Computed values

- FeB-type HfSi [Pnma]: r2SCAN meta-GGA mean atomic volume 16.9 Å^3/atom [experiment: volume = 16.97 Å³/atom (diffraction)]
- L12 Ni₃Al: optB86b-vdW mean atomic volume 11.1 Å^3/atom
- Ni₂TaAl [No. 225]: optB86b-vdW cell length a 5.949 angstrom [experiment: a = 5.96 Å]
- Cs₂Hg₃I₈ [No. 8]: PBE0 (remark: it relaxed far from the starting structure) formation energy per atom -0.86 eV per atom
- α-PdSn₂: r2SCAN meta-GGA cell length a 6.531 angstrom, lattice parameter c 24.566 angstrom [experiment: a = 6.492, c = 24.363 Å (tetragonal, powder XRD)]
- AlSb [F-43m]: r2SCAN0 Γ-point TO mode frequency 324 cm-1 [experiment: zone-centre TO phonon = 317 cm⁻¹ (zincblende, single crystal, 300 K, Raman scattering)]
- B20 RuGe: PET-OMATPES (a learned potential that was trained on r2SCAN), at its own relaxed structure and not DFT's mean atomic volume 14.3 Å^3/atom
- BaY₂ZnO₅ [No. 62]: r2SCANh formation energy per atom -3.18 eV per atom
- YbTe [Fm-3m]: HSE06 hybrid DFT cell length a 6.400 angstrom [experiment: a = 6.366 Å (diffraction)]
- alpha-BeO: r2SCAN+D3 K_0 230 GPa [experiment: bulk modulus = 212 GPa (bromellite, wurtzite, assuming K' = 4)]
- kagome Fe₃Sn₂: r2SCAN meta-GGA site-resolved spin magnetic moment of Fe 2.64 Bohr magnetons [experiment: ordered moment = 2.02 μB (rhombohedral, for Fe, 4.2 K)]
- USi₃ [No. 221]: vdW-DF-cx mean atomic volume 16.1 Å^3/atom [experiment: volume = 16.44 Å³/atom (diffraction)]
- BaLa₂ZnO₅ [No. 140]: r2SCAN meta-GGA static dielectric constant ε_0 31.0 [experiment: static permittivity = 20.3 (ceramic, at microwave frequency)]
- LiCa₃OsO₆ [No. 167]: r2SCANh calculated minimum direct energy gap 2.46 eV
- Y₂Mo₄O₁₅ [No. 14]: HSEsol formation energy per atom -2.47 eV per atom
- layered perovskite La₂Ti₂O₇ [No. 4], on the r2SCAN structure: r2SCAN with independent particles and HSE06's gap ε_inf 4.75